Within GW (G0W0@r2SCAN), spinel Sn3N4 [Fd-3m] is found to have a computed electronic band gap of 1.67 eV. Measurements on it find a band gap of 1.6 eV (γ, spinel, direct, approximate). Within HSE, the (100) surface of V4Mo5 [I4/mmm] (9.1-Å-thick slab) is found to have a computed electronic band gap of 0.00 eV. Within r²SCAN, SrTeF6 [C2/m] is found to have a computed electronic band gap of 4.83 eV. Within HISS+SOC, Ag2SiTe3 [Cc] is found to have a computed electronic band gap of 1.13 eV. Within HSE, the (100) surface of YTaAl [P4/nmm] (4.1 Å film) is found to have a computed electronic band gap of 0.00 eV. The (0001) surface of hexagonal YH3O3 [P6_3/m] (3.5-Å-thick slab) was studied in HSE12s, where its computed electronic band gap equals 6.33 eV. A slab model of the (101) surface of ZrCo2Ni4 (thickness t ≈ 11 Å (ordered-cell indices), Pt substitution at the outermost Ni sites) was studied in PBEsol+DMFT, where its computed electronic band gap equals 0.00 eV. MnNi2Zn [Fm-3m] was studied in DFT-LDA, where its computed electronic band gap equals 0.00 eV. Within GGA-PBEsol, Al2B3As3Sb2 [Imm2] is found to have a computed electronic band gap of 0.00 eV. Within PBEsol+DMFT, FePt4Ni3 [I4/mmm] is found to have a computed electronic band gap of 0.00 eV. Hf4CrN4 [I4/m] was studied in HSE, where its computed electronic band gap equals 0.00 eV. The (001) surface of Mg4Co [C2/c] (7.8-Å-thick slab) was studied in HISS, where its computed electronic band gap equals 0.00 eV. LaNiSb [P63/mmc] was studied in HSE, where its computed electronic band gap equals 0.00 eV. Within PBEsol+DMFT, Ba2VS4 [I4/mmm] is found to have a computed electronic band gap of 0.00 eV. anti-PbCl2-type Cs2S was studied in HSE03, where its computed electronic band gap equals 2.88 eV. Within HSE, the (100) surface of LaPdGeP [P4/nmm] (8.3 Å film) is found to have a computed electronic band gap of 0.00 eV. HfZrGe2O8 [P-1] was studied in HSE06@PBE, where its computed electronic band gap equals 4.42 eV. Within GGA-PBEsol, the (001) surface of LaAgZn2 [Pnma] (5.1-Å-thick slab) is found to have a computed electronic band gap of 0.00 eV. Within rev-vdW-DF2, In2STe2 [Imm2] is found to have a computed electronic band gap of 1.02 eV. NaLi3Cu2As2 [Pm] was studied in GGA-PBEsol, where its computed electronic band gap equals 0.00 eV. U2BiN2 [I4/mmm] was studied in HISS, where its computed electronic band gap equals 0.00 eV. Hf4Ni2AsP [P-1] was studied in HSE, where its computed electronic band gap equals 0.00 eV. The (001) surface of VW5Mo6 [Immm] (13.3 Å film) was studied in HISS, where its computed electronic band gap equals 0.00 eV. Within HSE, ZrSn2PtSe8 [C2] is found to have a computed electronic band gap of 1.15 eV. Within r2SCAN0, Ca4Mg2As2BiSb [Cm] is found to have a computed electronic band gap of 2.51 eV. The (110) surface of Rh8Al [I4/mmm] (17.0 Å film) was studied in HSE, where its computed electronic band gap equals 0.00 eV. Within BEEF-vdW, Sc3Ir2Cu [P4/mmm] is found to have a computed electronic band gap of 0.00 eV. Within rMS-RPBEl, AgSbS2 [P4mm] is found to have a computed electronic band gap of 0.00 eV. Experiment gives AgSbS2 (miargyrite, monoclinic, Cc) a band gap of 1.72 eV (powder, diffuse reflectance spectroscopy). Within HSE, the (110) surface of Nb5Se4 [I4/m] (13.9-Å-thick slab) is found to have a computed electronic band gap of 0.00 eV. Measurements on bulk Nb5Se4 (I4/m) find a band gap of 0 eV (a metal, no gap). Within HSEsol+SOC, Ti6Bi2P [P-62m] is found to have a computed electronic band gap of 0.00 eV. Within r²SCAN, the (110) surface of IrCo2Al [P4/mmm] (5.5 Å film) is found to have a computed electronic band gap of 0.00 eV. HfZr3Ir4Ni4 [Cm] was studied in AM05, where its computed electronic band gap equals 0.00 eV.